Computed values

Al$_{2}$MgGeO$_{6}$ [#146], on the lattice of MgAl2SnO6 / EV93 / mean electronic relative permittivity: 3.441 / long-wavelength refractive index (mean over directions): 1.855 / birefringence (extraordinary less ordinary index): -0.034
Sb4Se3 [R-3m], -2% uniaxial strain along [1-100] / rev-vdW-DF2 / computed band gap: 0.00 eV
In$_{4}$NP$_{2}$Sb [#115] / SevenNet-l3i5 (machine-learned potential) (remark: without LO-TO splitting) / top optical phonon: 375 cm⁻¹
Mg$_{2}$Si$_{2}$PSbAs$_{2}$ [#5], -1.5% biaxial strain in the (001) plane / DFT-LDA / energy relative to the unstrained cell: 3.435 meV/atom / mean in-plane stress, positive in tension: -1.546 GPa
zinc selenide (ZnSe) [#160] / SevenNet-l3i5 (machine-learned potential) / volume: 23.7 Å³ per atom [measured: ZnSe (F-43m): volume = 22.55 Å³/atom (diffraction)]
SnGeSiN$_{4}$ [#74] / HSE06 hybrid DFT / computed smallest direct gap: 2.204 eV
orthorhombic AgCNS, -1% biaxial strain in the (001) plane / DFT-LDA / volume: 18.2 Å³ per atom [measured: unstrained AgCNS (Pnnm): volume = 20.16 Å³/atom (diffraction)]
Pt7Ni2 [P-31m], at 7.5 GPa / PET-OMat-S (machine-learned potential) / lowest optical phonon at the zone centre (negative if imaginary): 64.61 cm⁻¹
kesterite Cu2ZnSnSe4 [I-4], +2% biaxial strain in the (001) plane / DFT (PBEsol) (remark: without LO-TO splitting) / top optical phonon: 215 cm⁻¹ [measured: unstrained Cu2ZnSnSe4 (I-4): highest zone-centre phonon = 236 cm⁻¹ (powder, Raman)]
In$_{3}$AuCo [#156], at 6 GPa / MACE-MPA-0 (machine-learned potential) / volume: 19.0 Å³ per atom
Ag$_{4}$KCsRb$_{2}$Te$_{4}$ [#12] / PBEsol+D3 / mean electron mass: 0.08 electron masses
anticotunnite lithium oxide, -2.4% biaxial strain in the (001) plane / vdW-DF2 / volume: 8.0 Å³ per atom [measured: unstrained Li2O (Fm-3m): volume = 8.22 Å³/atom (diffraction)]
manganese carbodiimide (MnCN$_{2}$) [#187] / PET-OMat-S (machine-learned potential) / shear modulus (Hill average): 44.83 GPa / Young's modulus (Hill average): 119.2 GPa / highest zone-centre vibration of the computed cell: 2109 cm⁻¹ / Poisson's ratio (Hill average): 0.329 / longitudinal speed of sound in a polycrystal: 7.220 km/s / transverse speed of sound in a polycrystal: 3.644 km/s
Zn$_{2}$Pt$_{2}$IrNiTa$_{2}$ [#21] / HSE06 hybrid DFT / longitudinal speed of sound in a polycrystal: 4.542 km/s / transverse speed of sound in a polycrystal: 2.126 km/s / elastic Debye temperature: 291.2 K
baddeleyite-type NbNO [P21/c] / r2SCAN meta-GGA / lowest optical phonon at the zone centre (negative if imaginary): 152.1 cm⁻¹ / mean lattice thermal conductivity at 300 K: 20.03 W/(m K) / mean lattice thermal conductivity at 300 K with a single isotope of each element: 20.05 W/(m K)
AlB$_{2}$N$_{3}$ [#44], at 10 GPa / HSE06 hybrid DFT / computed band gap: 4.49 eV
Zn$_{4}$MgSe$_{3}$Te$_{2}$ [#160] / HSE06 hybrid DFT / mean electron mass: 0.15 electron masses
MgCu2SiS3Se [Cm] / DFT (PBEsol) / transverse speed of sound in a polycrystal: 2.710 km/s / elastic Debye temperature: 339.5 K
HfZr2Rh6Ga3 [Immm] / optB88-vdW / density of states within about 0.4 eV of the Fermi level: 0.315 states/eV per atom
BaMgLi2V2O8 [P-3] / DFT (PBEsol) (remark: without LO-TO splitting) / top optical phonon: 875 cm⁻¹
Sc$_{2}$Ca$_{2}$Si$_{2}$O [#139] / SevenNet-l3i5 (machine-learned potential) / volume: 20.4 Å³ per atom
Y3Ag2Al [P4/mmm] / DFT (PBEsol) / volume: 22.9 Å³ per atom
IrAg3 [Cmmm], on the lattice of IrRh3 / PBEsol+SOC / density of states within about 0.2 eV of the Fermi level: 0.552 states/eV per atom / mean Fermi velocity: 4.562 10⁵ m/s
SrCa3Cl8 [Pm-3m] / mBEEF (remark: doubtful: the cell and its end members may not have kept one structure) / energy of mixing from SrCl2 and CaCl2 in the Fm-3m structure: 5.737 meV/atom